Simulation summary

compound & symmetry & case & functional & remark & result & measured \\
\hline
HfZr₅N₆ & P2/m, #10 & +2.4% biaxial strain in the (001) plane, other dimensions held & r²SCAN & - & density of states within about 0.4 eV of the Fermi energy 0.323 states/eV per atom & - \\
Sr₂TiNbO₆ & P4/mmm, #123 & -3% biaxial strain in the (001) plane & r²SCAN & without LO-TO splitting & maximum zone-center phonon frequency (no LO-TO splitting) 863 cm^-1 & - \\
PtNiGe & Pmn21 & - & r²SCAN & - & volume 14 A^3/atom & - \\
NiTiCl₆ & R3, #146 & -1.5% biaxial strain in the (0001) plane & revPBE & - & maximum local spin moment 1.417 Bohr magnetons & - \\
Pb2AlTaO6 & P4/mmm & - & DFT-LDA & without LO-TO splitting & maximum zone-center phonon frequency (no LO-TO splitting) 759 cm^-1 & - \\
NbRuCuAl & Pmmm & - & LAK & doubtful: it includes the strain energy of another functional's geometry & formation enthalpy -0.3 eV/atom & - \\
Hf₃Ge₃N₈ & R3, #146 & - & SevenNet-0 (machine-learned potential) & - & B0 157 GPa & - \\
Ti₂NbCo₄Al₅ & Pm, #6 & -2.25% biaxial strain in the (100) plane, other dimensions held & GGA-PBEsol & - & mean distance to the closest neighbouring atom 2.499 Å; minimum distance from Nb to its nearest neighbors 2.564 Å; largest Nb–ligand distance in the first coordination shell 2.703 Å & - \\
HfZrGe₂O₈ & Amm2, #38 & on the lattice of HfZrTi2O8 & r²SCAN & - & mean distance to the closest neighbouring atom 1.959 Å; ⟨dNN⟩ (Ge site, 4-fold coordination) 1.935 Å & - \\
wurtzite mercury(II) sulfide & - & -3.6% uniaxial strain along [11-20], other dimensions held & r²SCAN & - & calculated bandgap 0.0 eV & unstrained HgS (P3221): band gap 2.0 eV \\
β-Ge3N4 & P63/m & - & GGA-PBEsol & doubtful: it includes the strain energy of another functional's geometry & formation enthalpy -0.2 eV/atom & Ge3N4 (phase not stated): formation enthalpy -0.101 eV/atom (298 K) \\
lithium metaniobate (LiNbO₃) & C2/m, #12 & -2.25% biaxial strain in the (010) plane, other dimensions held & DFT-LDA & - & effective mass of electrons 1.37 m_0 & - \\
BiInSe₃ & - & 2D form, +1.2% uniaxial strain in its plane, at right angles to a shortest lattice vector & GGA-PBEsol & - & E_vac − E_CBM 5.0 eV & - \\
SnPbZr₂O₆ & Pmm2, #25 & - & HSE06@PBE & - & calculated Eg^dir 2.726 eV & - \\
2H-gallium monoarsenide & - & -0.75% uniaxial strain along [11-20] & revPBE & - & min. optical phonon freq. at Γ (imag. as negative) 60.63 cm^-1 & - \\
PbSb₂Te₄ & - & 2D form & GGA-PBEsol & - & mean distance to the closest neighbouring atom 3.056 Å; vertical distance between the top and bottom atoms 11.12 Å; unit-cell edge length a 4.308 Å; ⟨dNN⟩ (Sb site, 6-fold coordination) 3.062 Å & - \\